Computed values

| Compound | Symmetry | Functional | Remark | Result | measured |
|---|---|---|---|---|---|
| KNaMo2F6 | I4/mmm | r2SCAN+U | - | largest atomic moment 2.22 μB; magnetisation 0.00 T; lead of parallel spins over the best other order -75 meV per magnetic atom | - |
| FeSc2O5H | P-3m1 | r2SCAN+rVV10 | - | largest atomic moment 3.62 μB; magnetisation 0.00 T; lead of parallel spins over the best other order -347 meV per magnetic atom | - |
| LiFe5S8 | R-3m | DFT-r2SCAN | - | largest atomic moment 3.57 μB; magnetisation 0.23 T; size of the spin polarisation at Fermi level 57 %; lead of parallel spins over the best other order -338 meV per magnetic atom | - |
| Na4IrO4 | I4/m | DFT-r2SCAN | - | largest atomic moment 1.17 μB; magnetisation 0.00 T; lead of parallel spins over the best other order -9 meV per magnetic atom | - |
| Fe2MnSi | P4/mmm | DFT-PBE | - | largest atomic moment 2.18 μB; magnetisation 1.49 T; size of the spin polarisation at Fermi level 2 %; lead of parallel spins over the best other order 68 meV per magnetic atom | Fe2MnSi (L2_1, Fm-3m): saturation moment per atom 0.44 μB |
| AgMnRuBr6 | P312 | r2SCAN+U+rVV10 | the magnetic order is undecided | largest atomic moment 4.55 μB; magnetisation 0.00 T; size of the spin polarisation at Fermi level 0.0 %; lead of parallel spins over the best other order -2.2 meV per magnetic atom | - |
| LaFeMoO6 | P2_1/m | r2SCAN+U | - | largest atomic moment 3.98 μB; magnetisation 0.00 T; lead of parallel spins over the best other order -11 meV per magnetic atom | - |
| Os2ReO6 | P42/mnm | DFT-PBEsol | - | largest atomic moment 0.57 μB; magnetisation 0.00 T; size of the spin polarisation at Fermi level 0.0 %; lead of parallel spins over the best other order -12 meV per magnetic atom | - |
| LiMgMn2S4 | I-4 | DFT-r2SCAN | the magnetic order is undecided | largest atomic moment 3.98 μB; magnetisation 0.62 T; size of the spin polarisation at Fermi level 100 %; lead of parallel spins over the best other order 0.7 meV per magnetic atom | - |
| GaTiF6 | R-3 | DFT-r2SCAN | the magnetic order is undecided | largest atomic moment 0.72 μB; magnetisation 0.12 T; lead of parallel spins over the best other order 0.0 meV per magnetic atom | - |
| RbFe(SO4)2 | C2/m | DFT-r2SCAN | - | largest atomic moment 3.97 μB; magnetisation 0.00 T; lead of parallel spins over the best other order -14 meV per magnetic atom | - |
| FeBr2 | Pnnm | r2SCAN+U+rVV10 | - | largest atomic moment 3.62 μB; magnetisation 0.00 T; lead of parallel spins over the best other order -35.5 meV per magnetic atom | FeBr2 (CdI2-type, P-3m1): ordered moment 4.4 μB (for Fe); FeBr2 (P-3m1): saturation moment per atom 1.416 μB (in a saturating field, 4.2 K, magnetization above the metamagnetic transition at 3.15 T) |
| V4Si2O11 | P1 | r2SCAN+U | - | largest atomic moment 1.48 μB; magnetisation 0.27 T; lead of parallel spins over the best other order -1.4 meV per magnetic atom | - |
| LiFeMoI6 | P312 | r2SCAN+U+rVV10 | - | largest atomic moment 3.64 μB; magnetisation 0.00 T; lead of parallel spins over the best other order -7 meV per magnetic atom | - |
| Li2CrF6 | P4_2/mnm | DFT-r2SCAN | - | largest atomic moment 1.62 μB; magnetisation 0.25 T; lead of parallel spins over the best other order 1 meV per magnetic atom | - |
| LuTaN2 | Fm-3m | DFT-r2SCAN | - | largest atomic moment 0.71 μB; magnetisation 0.00 T; lead of parallel spins over the best other order -142 meV per magnetic atom | - |
| RbCrH2S | Cmcm | DFT-r2SCAN | - | largest atomic moment 2.09 μB; magnetisation 0.00 T; lead of parallel spins over the best other order -199.1 meV per magnetic atom | - |
| KLaCoO3 | P4/mmm | r2SCAN+U | - | largest atomic moment 1.74 μB; size of the spin polarisation at Fermi level 47 % | - |
| KCuGaF6 | P4/nmm | r2SCAN+rVV10 | - | largest atomic moment 0.72 μB; magnetisation 0.00 T; lead of parallel spins over the best other order -111.8 meV per magnetic atom | - |
| BaCoN | P6_3/mmc | DFT-r2SCAN | - | largest atomic moment 1.35 μB; magnetisation 0.00 T; lead of parallel spins over the best other order -336.3 meV per magnetic atom | - |
| SrCr2UO6 | Pmn21 | DFT-r2SCAN | - | largest atomic moment 2.32 μB; magnetisation 0.20 T; lead of parallel spins over the best other order -37 meV per magnetic atom | - |
| LiFeSi2O6 | P2_1 | r2SCAN+U | - | largest atomic moment 3.78 μB; magnetisation 0.00 T; lead of parallel spins over the best other order -83 meV per magnetic atom | - |
| Mn2TiO5 | Cmc2_1 | r2SCAN+U | - | largest atomic moment 3.39 μB; magnetisation 1.02 T; lead of parallel spins over the best other order 4 meV per magnetic atom | - |
| Au2MnAl | P4/mmm | DFT-r2SCAN | - | largest atomic moment 4.19 μB; magnetisation 0.00 T; size of the spin polarisation at Fermi level 0.0 %; lead of parallel spins over the best other order -12 meV per magnetic atom | Au2MnAl (Fm-3m): saturation magnetisation 0.406 T (low temperature, T to 0 K) |